Computed values

TiNiCo6 (P4/mmm), P4/mmm order with 33% unlike pairs by DFT (r2SCAN) (remark: doubtful: it includes the strain energy of another functional's geometry) → energy difference ΔE with respect to the Fm-3m ordered configuration -41.05 meV per atom
Ca3Hf2Te7 (I4/mmm) by SCAN → mean density of states in a window of roughly ±0.4 eV centred on EF 0.195 states/eV per atom
Ag3Al5 (Cm), +1% biaxial strain in the (001) plane by hybrid DFT (HSE06) → mean density of states in a window of roughly ±0.2 eV centred on EF 0.247 states/eV per atom, elastic strain energy 1.617 meV per atom, average in-plane stress (σxx + σyy)/2 (tensile > 0) 1.260 GPa
Fe4Pt3 (I4/mmm) by MACE-MPA-0 (machine-learned potential) → atomic volume 13.8 Å^3/atom
scandium indium lead chloride (ScInPbCl₆) (P312, No. 149) by hybrid DFT (HSE06) → theoretical energy band gap 3.90 eV
rubidium nickel lead oxide (Rb₂NiPbO₄) (P2/m, No. 10) by DFT-PBEsol → theoretical energy band gap 0.23 eV
sodium gallate (R-3m, No. 166) by optB88-vdW → effective mass of electrons 0.23 mₑ
Nb2MoTe6 (C2/m) by r2SCAN+D3(BJ) → lattice parameter along the a axis 17.54 Å, b 3.635 Å, c lattice constant 8.078 Å, crystal density 7.254 g/cm^3, mean nearest-neighbor separation 2.722 Å, β (conventional cell) 111.5 degrees
SrPdAs (P-6m2), on the lattice of BaPdAs by sX-LDA → mean density of states in a window of roughly ±0.2 eV centred on EF 0.403 states/eV per atom, ⟨vF⟩ 6.690 10⁵ m/s
Zn5SeTe4 (I-4) by optPBE-vdW → atomic volume 28.6 Å^3/atom
BaAlBO₃F₂ (P6₃/m, No. 176), at 12 GPa by hybrid DFT (HSE06) → atomic volume 10.8 Å^3/atom [measured: BaAlBO3F2 (P63/m) at ambient pressure: volume 12.12 Å³/atom (diffraction)]
FeIr2Ga3 (P4/mmm), on the lattice of FeCo2Ga3 by DFT-PBEsol → bulk modulus B 406 GPa
CrAsS4, sheet, on the lattice of CrPS4 by DFT (r2SCAN) → ionization energy 6.04 eV
Sr-Ga compound SrGa₆ (P4/mmm, No. 123) by rMS-RPBEl → mean density of states in a window of roughly ±0.2 eV centred on EF 0.330 states/eV per atom
V-W-Pd compound V₅W₃Pd₄ (I4mm, No. 107), I4mm order with 33% unlike pairs by PET-OMat-S (machine-learned potential) → atomic volume 14.8 Å^3/atom
C₂H₁₂F₆N₆Ti (C2/m, No. 12), +2.4% biaxial strain in the (001) plane by HSE06+D3 → theoretical energy band gap 4.71 eV
calcium chloride (Pnma, No. 62) by DFT-PBEsol → atomic volume 29.0 Å^3/atom [measured: CaCl2 (Pnnm): volume 28.09 Å³/atom (diffraction)]
B₆PBi₃Sb₂ (P3m1, No. 156), +0.8% uniaxial strain along [1-100] by SevenNet-0 (machine-learned potential) → elastic strain energy 0.376 meV per atom, applied uniaxial stress (σ > 0 for tension) 0.801 GPa
ordered HfTe₀.₇₅Se₁.₂₅ (Pm, No. 6) by DFT-PBEsol → theoretical energy band gap 0.00 eV
iron cobalt manganese boride (Fe₄CoMn₃B₄) (Amm2, No. 38) by PET-OMat-S (machine-learned potential) → atomic volume 8.9 Å^3/atom
anti-CdI2-type tantalum hemicarbide, +3% biaxial strain in the (11-20) plane, other dimensions held by DFT-PBEsol → mean density of states in a window of roughly ±0.2 eV centred on EF 0.246 states/eV per atom, elastic strain energy 45.12 meV per atom, average in-plane stress (σxx + σyy)/2 (tensile > 0) 16.84 GPa
SrAg4 (I4/mmm) by DFT-PBEsol → atomic volume 22.3 Å^3/atom
C₇H₅Br₂NO₂ (P-1, No. 2), -1% uniaxial strain along [010] by M05-2X → theoretical minimum direct band gap 6.498 eV
MgZnSiAl₂ (I4mm, No. 107), +3% uniaxial strain along [110], other dimensions held by hybrid DFT (HSE06) → theoretical energy band gap 0.00 eV